formula, symmetry, case, functional, remark, result, lab value
CaFeGaO4, Cmcm, "neutral Li_i center, 28-atom simulation cell", DFT (r2SCAN), -, calculated largest spacing between adjacent energy levels near the Fermi level 1.825 eV; calculated highest occupied to lowest unoccupied eigenvalue gap 0.000 eV, -
Sr2HfPtO6, C2/m, "neutral Pt_i center, 30-atom simulation cell", DFT (PBEsol), -, calculated largest spacing between adjacent energy levels near the Fermi level 0.902 eV; calculated highest occupied to lowest unoccupied eigenvalue gap 0.902 eV, -
Ge6S3Se2Te, Cm, "Cl substituting for Se (site 2 of 2), 1 in 6", hybrid DFT (HSE06), -, calculated largest spacing between adjacent energy levels near the Fermi level 0.346 eV; calculated highest occupied to lowest unoccupied eigenvalue gap 0.000 eV, -
BiSbTe, Pnma, "neutral Va_Bi center, 24-atom simulation cell", hybrid DFT (HSE06), -, calculated largest spacing between adjacent energy levels near the Fermi level 0.538 eV; calculated highest occupied to lowest unoccupied eigenvalue gap 0.000 eV, -
ZnGa2GeO6, P-3m1, "S_O center (next to 3 Ga), 1 of 24 replaced", hybrid DFT (HSE06), -, calculated largest spacing between adjacent energy levels near the Fermi level 1.216 eV; calculated highest occupied to lowest unoccupied eigenvalue gap 1.216 eV, -
GaAl7N7As, Pm, "neutral Va_Al center (site 1 of 7), 32-atom simulation cell", r2SCAN0, "doubtful: the moment doesn't fit the electron count, so bands are partly filled on this k-mesh", calculated largest spacing between adjacent energy levels near the Fermi level 0.699 eV; calculated highest occupied to lowest unoccupied eigenvalue gap 0.000 eV; total spin magnetic moment of the cell 2 Bohr magnetons; largest atomic spin magnetic moment 0.467 Bohr magnetons, -
SrCa2N2, P-3m1, "As_N center, 1 of 12 replaced", DD-r2SCANH, -, calculated largest spacing between adjacent energy levels near the Fermi level 3.040 eV; calculated highest occupied to lowest unoccupied eigenvalue gap 3.040 eV, -
Ga3Al3PAs5, Pmm2, -, hybrid DFT (HSE06), -, calculated largest spacing between adjacent energy levels near the Fermi level 2.046 eV; calculated highest occupied to lowest unoccupied eigenvalue gap 2.046 eV, -
Cu2CdSiS4, Pmn21, "Gd_Cd center, 1 of 4 replaced", PBEsol+SOC, -, calculated largest spacing between adjacent energy levels near the Fermi level 1.148 eV; calculated highest occupied to lowest unoccupied eigenvalue gap 0.000 eV, "undoped Cu2CdSiS4 (Pmn21): optical gap 2.52 eV (at an unstated temperature, by diffuse reflectance spectroscopy)"
hexagonal gadolinium(III) oxide, -, "Mo_Gd center, 1 of 12 replaced", RS-DDH, doubtful, calculated largest spacing between adjacent energy levels near the Fermi level 3.750 eV, "undoped Gd2O3 (cubic, Ia-3): band gap 5.4 eV"
Bi4Si3O12, I-43d, "Be substituting for Si, 1 in 6", Hartree-Fock, -, calculated largest spacing between adjacent energy levels near the Fermi level 6.184 eV; calculated highest occupied to lowest unoccupied eigenvalue gap 4.739 eV, "undoped Bi4Si3O12 (I-43d): optical gap 4.35 eV (single crystal, transmission cut-off wavelength)"
stannite CZGS, I-42m, -, hybrid DFT (HSE06), -, calculated largest spacing between adjacent energy levels near the Fermi level 1.713 eV; calculated highest occupied to lowest unoccupied eigenvalue gap 1.713 eV, "band gap 2.25 eV (stannite, 300 K, direct)"
orthorhombic magnesium silicon nitride, -, "Zn_Si center, 1 of 8 replaced", hybrid DFT (HSE06), -, calculated largest spacing between adjacent energy levels near the Fermi level 3.706 eV; calculated highest occupied to lowest unoccupied eigenvalue gap 0.984 eV; total spin magnetic moment of the cell 2 Bohr magnetons; largest atomic spin magnetic moment 0.460 Bohr magnetons, undoped MgSiN2 (Pna21): band gap 5.6 eV (X-ray emission and absorption)
Ag3TeSe3Br, R3m, "Bi substituting for Se, 1 in 12", hybrid DFT (HSE06), -, calculated largest spacing between adjacent energy levels near the Fermi level 1.175 eV; calculated highest occupied to lowest unoccupied eigenvalue gap 1.175 eV; total spin magnetic moment of the cell 1 Bohr magnetons; largest atomic spin magnetic moment 0.371 Bohr magnetons, -
Cd7ZnS2Se6, Pm, "Ga_Cd center (site 4 of 7), 1 of 14 replaced", hybrid DFT (HSE06), -, calculated largest spacing between adjacent energy levels near the Fermi level 1.127 eV; calculated highest occupied to lowest unoccupied eigenvalue gap 0.000 eV, -
ordered ZnS0.25Se0.75, I-42m, "neutral Va_Se center (site 1 of 2), 32-atom simulation cell", N12, -, calculated largest spacing between adjacent energy levels near the Fermi level 1.631 eV; calculated highest occupied to lowest unoccupied eigenvalue gap 1.631 eV, -
WMo3S4Te4, Cm, "neutral W_Te center (site 1 of 4), 24-atom simulation cell", r2SCAN0, doubtful, calculated largest spacing between adjacent energy levels near the Fermi level 0.964 eV; calculated highest occupied to lowest unoccupied eigenvalue gap 0.964 eV, -
Ga5Al2N7, Imm2, "O substituting for N (site 2 of 4), 7.14% O", DFT (PBEsol), -, calculated largest spacing between adjacent energy levels near the Fermi level 1.635 eV; calculated highest occupied to lowest unoccupied eigenvalue gap 0.000 eV, -
strontium scandate, Cmcm, -, hybrid DFT (HSE06), -, calculated largest spacing between adjacent energy levels near the Fermi level 4.464 eV; calculated highest occupied to lowest unoccupied eigenvalue gap 4.464 eV, -
germanium(IV) sulfide, P42/nmc, -, HSE06+D3(BJ), -, calculated largest spacing between adjacent energy levels near the Fermi level 2.372 eV; calculated highest occupied to lowest unoccupied eigenvalue gap 2.372 eV, GeS2 (amorphous): optical gap 3.07 eV
Ca4O3F2, C2/m, -, DFT (PBEsol), -, calculated largest spacing between adjacent energy levels near the Fermi level 4.205 eV; calculated highest occupied to lowest unoccupied eigenvalue gap 4.205 eV, -
CsMg2Cd2As3, P4mm, "neutral Va_Cs center, 32-atom simulation cell", DFT (r2SCAN), -, calculated largest spacing between adjacent energy levels near the Fermi level 1.356 eV; calculated highest occupied to lowest unoccupied eigenvalue gap 0.000 eV, -
hexagonal La2O3, P-3m1, "Pb substituting for La, 1 in 18", DFT (r2SCAN), -, calculated largest spacing between adjacent energy levels near the Fermi level 3.033 eV; calculated highest occupied to lowest unoccupied eigenvalue gap 0.524 eV, "undoped La2O3 (P-3m1): band gap 6.0 eV (indirect, approximate)"
strontium dithionate, -, nanosheet, HISS, -, calculated largest spacing between adjacent energy levels near the Fermi level 7.989 eV; calculated highest occupied to lowest unoccupied eigenvalue gap 7.989 eV, -
Ba2Ca2As2O, I4/mmm, "neutral Va_Ca center, 35-atom simulation cell", DFT (PBEsol), -, calculated largest spacing between adjacent energy levels near the Fermi level 0.498 eV; calculated highest occupied to lowest unoccupied eigenvalue gap 0.000 eV, -
InVO4, Cmcm, "Al substituting for V, 1 in 6", hybrid DFT (HSE06), -, calculated largest spacing between adjacent energy levels near the Fermi level 2.574 eV; calculated highest occupied to lowest unoccupied eigenvalue gap 2.574 eV; total spin magnetic moment of the cell 2 Bohr magnetons; largest atomic spin magnetic moment 0.789 Bohr magnetons, -
SrAlVO5, C2/c, "neutral Va_Sr center, 32-atom simulation cell", hybrid DFT (HSE06), -, calculated largest spacing between adjacent energy levels near the Fermi level 1.958 eV; calculated highest occupied to lowest unoccupied eigenvalue gap 0.000 eV; total spin magnetic moment of the cell 2 Bohr magnetons; largest atomic spin magnetic moment 0.775 Bohr magnetons, -
Li6S2Se, C2/m, -, DD-PBE0, -, calculated largest spacing between adjacent energy levels near the Fermi level 4.692 eV; calculated highest occupied to lowest unoccupied eigenvalue gap 4.692 eV, -
SrNbNO2, P4mm, "Y_Sr center, 1 of 8 replaced", r2SCAN+SOC, -, calculated largest spacing between adjacent energy levels near the Fermi level 2.060 eV; calculated highest occupied to lowest unoccupied eigenvalue gap 0.000 eV, undoped SrNbNO2 (perovskite): optical gap 1.8 eV
ScIn3Ga2N6, P3m1, "neutral Sc_Ga center (site 1 of 2), 36-atom simulation cell", DD-r2SCANH, -, calculated largest spacing between adjacent energy levels near the Fermi level 2.229 eV; calculated highest occupied to lowest unoccupied eigenvalue gap 2.229 eV, -
K2BaMnV2O8, P-3m1, "neutral Ba_K center, 28-atom simulation cell", DFT (PBEsol), doubtful, calculated largest spacing between adjacent energy levels near the Fermi level 0.717 eV, -
In2Ga4Te3S3, -, "Sb substituting for Te (next to 1 Ga and 2 In) in a sheet, 11.1% Sb", hybrid DFT (HSE06), -, calculated largest spacing between adjacent energy levels near the Fermi level 1.324 eV; calculated highest occupied to lowest unoccupied eigenvalue gap 0.000 eV, -